Computed values

According to DFT-PBE, cubic Al3BP4 (space group P-43m) has a volume per atom of 18.3 A^3/atom.

According to DFT-PBEsol, a zinc-on-gallium substitution (Zn(Ga)) in tetragonal GaP (space group I-4m2) (12.5% Zn doping, +1.5% biaxial strain in the (001) plane) has a length of lattice vector a of 3.901 angstrom, a lattice constant c of 5.336 angstrom, an average nearest-neighbor distance at the 4-coordinate dopant site of 2.340 angstrom and a change in cell volume per atom of -0.479 %.

According to PET-OMat-S (machine-learned potential), MgCdZr2Ni4In2 (space group Amm2) (remark: doubtful: the cell and its end members may not have kept one structure) has a mixing enthalpy with respect to Cmmm MgZrNi2In and Cmmm CdZrNi2In of -0.837 meV/atom.

In experiments on bulk LaAlO3 (R-3c), the band gap is 5.6 eV (single crystal, optical measurement). At the DFT-PBE level, the (100) surface of LaAlO3 (space group I4/mcm) (5.4 Å film) shows a calculated direct band gap of 3.628 eV.

According to HSE06@PBE, a two-dimensional (2D) nanosheet of rhombohedral S3Sb2 (space group R-3m) (layer count 2) has an ionization potential (IP) of 5.79 eV.

Experimentally, GaAs (F-43m) has a longitudinal speed of sound of 5150 m/s, or 5.15 km/s, a transverse speed of sound of 3.35 km/s (single crystal, 300 K, piezoelectrically active shear mode) and a Debye temperature of 344 K (0 K). According to DFT (LDA), zinc-blende GaAs (space group F-43m) has a longitudinal wave velocity of the polycrystalline aggregate of 4.990 km s⁻¹, a transverse elastic wave velocity in the polycrystal of 2.896 km s⁻¹ and a Debye temperature from elastic constants of 341.0 K.

In experiments on GeTe (R3m), the band gap is 0.6 eV (distorted rock salt). According to GW (G0W0@PBE), rhombohedral GeTe (remark: doubtful: the k-points may have missed a band edge, or a crossing of bands) has a calculated energy band gap of 0.83 eV.

According to DFT-PBEsol, an oxygen-on-nitrogen substitution (O(N)) in cubic In3N4Sc (space group P-43m) (1 in every 16 substituted) has a substitutional energy of -2.60 eV.

According to DFT-HSE06, a sheet of WMoSe2Te2 (space group Pm) (2 layers) (remark: doubtful) has an E_vac − E_CBM of 3.65 eV.

According to DFT-PBE, Li2TaSbO6 (space group R-3) has a calculated energy band gap of 2.90 eV.

According to rVV10, monoclinic GePbSe2 (space group P21/m) has a Γ-point frequency of the computational cell's topmost phonon branch of 146.4 cm-1.

According to DFT-PBEsol, Ge substituting for Al (11-fold site) in Ti2NbAl3 (space group P-3m1) (1 in 18) has a substitutional energy of -0.43 eV.

According to HSE06@PBE, a film, in (100) orientation, of O2Si (around 10 angstroms thick, outermost oxygen swapped out for sulfur) has a calculated direct band gap of 2.681 eV.

At the HSEsol level, the (100) face of tetragonal Cl2MgNa4Te2 (space group I4/mmm) (t_film = 8.8 Å) shows a calculated direct band gap of 2.300 eV.

According to DFT (LDA), a neutral Si vacancy (site 3 of 7) in GeSi7 (space group Pm) (32-atom cell, Ge-rich) (remark: doubtful: it includes the strain energy of another functional's geometry) has an energy of formation of 3.67 eV.

At the DFT-PBE level, the (11-20) surface of InGaAs2 (space group R3m) (4.2 Å film) shows an E_vac − E_CBM of 3.66 eV.

At the DFT-PBE level, K2MgZnF6 (space group Fm-3m) shows a length of lattice vector a of 8.169 angstrom.

At the DFT (LDA) level, the (100) face of monoclinic MgO5Zn4 (space group C2/m) (t_film = 13.0 Å) shows an ionization potential (IP) of 5.04 eV.

In experiments on Al0.75Ga0.25N (alloy, wurtzite, P63mc), the band gap is 5.25 eV (film, 300 K, deep-UV photoluminescence). At the HSE06@PBE level, the (010) face of monoclinic Al3GaN4 (space group Cm) (t_film = 6.3 Å) shows a calculated energy band gap of 3.82 eV.

According to DFT-PBEsol, the (001) face of tetragonal NZr2 (space group P42/mnm) (t_film = 6.6 Å) has a N(E) within ~0.2 eV of E_F of 0.928 states/eV per atom.

According to DFT-PBEsol, the (110) face of orthorhombic Cu4NbTi (space group Amm2) (t_film = 5.7 Å) has a N(E) within ~0.2 eV of E_F of 0.763 states/eV per atom.

At the DFT-PBEsol level, a neutral Ti-on-Si antisite (next to 4 Pd, 4 Si and 3 Ti) in TiPdSi2 (space group Pmn21) (32-atom cell) shows a N(E) within ~0.4 eV of E_F of 0.500 states/eV per atom.

At the DFT (LDA) level, TaWMo (space group Fmm2) shows a length of lattice vector a of 3.162 angstrom, a lattice constant b of 4.510 angstrom, a lattice constant c of 13.36 angstrom, a density ρ of 16.06 g cm⁻³, an average nearest-neighbor distance ⟨d_NN⟩ of 2.702 angstrom and a shortest nearest-neighbor distance of 2.679 angstrom.

According to PET-OMat-S (machine-learned potential), cubic Ni3RuSi8 (space group Pm-3m) has a volume per atom of 13.8 A^3/atom.